Simulation summary

Calculations on Y2ScInN4 in Cmmm (-3% uniaxial strain along [010]) with RS-DDH yield a theoretical band gap E_g of 1.50 eV.
Calculations on SnGeIn2S5 in R3m with vdW-DF3-opt1 yield a theoretical band gap E_g of 0.00 eV.
Calculations on TlO3Cl in R3m with hybrid DFT (HSE06) (remark: doubtful: it relaxed to a cell whose proportions differ from the given one's by over 8%) yield a theoretical band gap E_g of 5.59 eV.
With hybrid DFT (HSE06), we obtain for Pb6CdSe7 in I4/mmm (under biaxial strain of -0.5% in the (110) plane) a theoretical band gap E_g of 0.91 eV.
Calculations on HfTi2Fe3Al6 in Imm2 (in the HfTi2Ru3Al6 lattice) with DFT (r2SCAN) yield a theoretical band gap E_g of 0.54 eV.
Calculations on BaMgTe2 in P4/mmm with CAM-B3LYP yield a theoretical band gap E_g of 2.63 eV.
Calculations on Sc2InGaN4 in Amm2 (-1.2% uniaxial strain along [100]) with hybrid DFT (HSE06) yield a theoretical band gap E_g of 2.56 eV.
With AM05, we obtain for Ga2Se2Te in I4_1md (-1% [001] uniaxial strain) a theoretical band gap E_g of 1.72 eV.
With DFT (PBEsol), we obtain for Sn2GeSTe2 in P3m1 (external pressure of 2 GPa) a theoretical band gap E_g of 0.27 eV.
With LC-ωPBE, we obtain for bismuth orthoniobate in C2/c (under biaxial strain of +2% in the (001) plane) a theoretical band gap E_g of 8.95 eV. In experiments on unstrained BiNbO4 (phase not stated), the band gap is 2.6 eV.
Calculations on ordered SbSe1.5S0.5 in Cm with DFT-LDA yield a theoretical band gap E_g of 0.68 eV.
With N12, we obtain for Ir5CuAl4 in P4/mmm (in the Ni5CuAl4 lattice) a theoretical band gap E_g of 0.00 eV.
Calculations on NaLiAg2HfS4 in P-42m (under biaxial strain of +1% in the (001) plane) with DSH yield a theoretical band gap E_g of 3.78 eV.
With hybrid DFT (HSE06), we obtain for zinc blende cadmium(II) telluride in F-43m (-0.5% [111] uniaxial strain) a theoretical band gap E_g of 1.51 eV. When unstrained CdTe (zincblende, F-43m) is measured, the band gap is 1.49 eV (298 K, direct).
With PBEsol+D3(BJ), we obtain for GaS in P63/mmc a theoretical band gap E_g of 0.00 eV. In the lab, GaS (beta polytype, hexagonal, P63/mmc) shows a band gap of 2.59 eV (77 K).
With HSEsol, we obtain for PtAg3 in Pm-3m (+3% axial strain along [111] at fixed cross-section) a theoretical band gap E_g of 0.00 eV.
Calculations on ordered Sn0.25Si0.375Ge0.375 in Cm with GW (G₀W₀@HSE06) yield a theoretical band gap E_g of 0.83 eV.
Calculations on Pb2HgO2Cl2 in C2/m with TASK yield a theoretical band gap E_g of 3.58 eV.
Calculations on Fr2RbK3H6 in Cm with DD-PBE0 yield a theoretical band gap E_g of 4.66 eV.
With DFT-LDA, we obtain for MgCu2SiSTe3 in Cm a theoretical band gap E_g of 0.84 eV.
With DFT (r2SCAN), we obtain for In2AlN3 in P3m1 (-3% biaxial (0001) strain at constant perpendicular cell length) a theoretical band gap E_g of 0.73 eV.
With SG4, we obtain for Ba2Zn in C2/m a theoretical band gap E_g of 0.00 eV.
Calculations on ilmenite-type NaNbO3 in R-3 with AM05 yield a theoretical band gap E_g of 4.13 eV. In the lab, NaNbO3 (Pbcm) shows a band gap of 3.4 eV (approximate typical value).
Calculations on Ba4SbICl4 in Cm (+0.5% [010] uniaxial strain) with DFT (PBEsol) yield a theoretical band gap E_g of 1.55 eV.
With optB86b-vdW, we obtain for VPdGeSi in Pmn2_1 a theoretical band gap E_g of 0.00 eV.
Calculations on BeTa in Cmcm (in the BeZr lattice) with PBEsol+SOC yield a theoretical band gap E_g of 0.00 eV.
With r2SCANh+SOC, we obtain for GaAl2In2BAs6 in Cm a theoretical band gap E_g of 0.93 eV.
Calculations on ordered TlGaS1.5Te0.5 in P3m1 (external pressure of 1 GPa) with LDA (VWN) yield a theoretical band gap E_g of 0.16 eV.
Calculations on cubic perovskite BaMoO3 in Pm-3m (under biaxial strain of +2.4% in the (001) plane) with PBEsol+U yield a theoretical band gap E_g of 0.00 eV.
Calculations on rock salt indium(II) selenide in Fm-3m with hybrid DFT (HSE06) yield a theoretical band gap E_g of 0.00 eV. When InSe (R3m) is measured, the band gap is 1.35 eV (at an unstated temperature, from exciton peaks in transmission).
With DFT (PBEsol), we obtain for CsVOBrCl3 in P1 (-1% biaxial strain in the (100) plane) a theoretical band gap E_g of 0.87 eV.
Calculations on GdMnFeSi2 in I-4m2 with hybrid DFT (HSE06) yield a theoretical band gap E_g of 0.00 eV.